Formula; Space group; System; Theory; Remark; Result; observed
CrNaSe₂; No. 166; +2% biaxial strain in the (0001) plane; DFT-LDA; -; mean atomic volume 19.8 Å³ per atom; unstrained CrNaSe2 (R-3m): volume 20.34 Å³/atom (4 K, diffraction)
ordered In₀.₅Ga₀.₅N; No. 115; -2% biaxial strain in the (001) plane; GW (G0W0 from PBE); -; calculated lowest direct band-gap energy E_dir 0.722 eV; In0.5Ga0.5N (alloy, wurtzite, P63mc): band gap 1.75 eV (film, 295 K, optical absorption)
LiCuH2; P4/mmm; -; MACE-MPA-0 (machine-learned potential); -; bulk modulus K 68 GPa; -
sinoite (Si₂N₂O); -; -; DFT (PBEsol); -; mean atomic volume 12.1 Å³ per atom; volume 11.81 Å³/atom (diffraction)
K3NaCr2O8; P-3m1; +3% uniaxial strain along [0001]; DFT (PBEsol); -; "unit-cell parameter a 5.791 angstrom; c-axis length 7.709 angstrom; mass per unit volume 2.761 g/cm^3; average nearest-neighbour interatomic distance 1.930 angstrom; shortest K–neighbor distance in the first coordination shell 2.638 angstrom; longest K–X distance (X = first-shell neighbor) 2.931 angstrom"; "unstrained K3NaCr2O8 (P-3m1): a = 5.858, c = 7.523 Å; unstrained K3NaCr2O8 (hexagonal, P-3m1): density 2.767 g/cm³"
GaSc₃Ge; No. 221; -; DFT (PBE); -; "mass per unit volume 3.650 g/cm^3; average nearest-neighbour interatomic distance 2.715 angstrom; unit-cell parameter a 5.015 angstrom; average distance from the Ge site to its 6 nearest neighbors 2.507 angstrom"; -
ZnCdMgO₃; No. 156; -1.5% uniaxial strain along [1-100]; GLLB-SC; -; harmonic average of the effective mass of holes over crystal directions 1.251 mₑ; -
ordered Ge₀.₉Sn₀.₁; No. 44; -; PET-OMat-S (machine-learned potential); -; "isotropic shear modulus μ (Hill approximation) 37.11 GPa; VRH Young's modulus 90.14 GPa"; -
ordered AlP₀.₅Sb₀.₅; No. 160; -2.4% biaxial strain in the (11-20) plane; PET-OMAD-S (machine-learned potential); -; mean atomic volume 23.8 Å³ per atom; -
B2 ZnTi; No. 221; -; MACE-MPA-0 (machine-learned potential); -; bulk modulus K 107 GPa; -
Al₂ScYO₆; No. 164; +2.4% biaxial strain in the (10-10) plane; HSE06 hybrid DFT; -; calculated E_gap 5.50 eV; -
L10 FePt; P4/mmm; +1.6% biaxial strain in the (001) plane; DFT (PBE); -; min. optical phonon freq. at Γ (imag. as negative) 155.5 cm^-1; -
W2TaReS8; P-6m2; -; PBE+D3(BJ); -; formation energy from the elements -0.87 eV/atom; -
FeLiS₂; No. 12; -; vdW-DF-cx; "not the ground state; doubtful: it includes the strain energy of another functional's geometry"; formation energy from the elements -0.93 eV/atom; -
cubic TiSrO₃; No. 221; -1% uniaxial strain along [001]; rigid-ion Morse (force field); -; "energy difference ΔE with respect to the unstrained lattice 0.670 meV atom⁻¹; uniaxial stress σ (positive in tension) -1.796 GPa"; -
Mn₂YLaO₆; No. 164; -; SevenNet-l3i5 (machine-learned potential); -; min. optical phonon freq. at Γ (imag. as negative) 83.19 cm^-1; -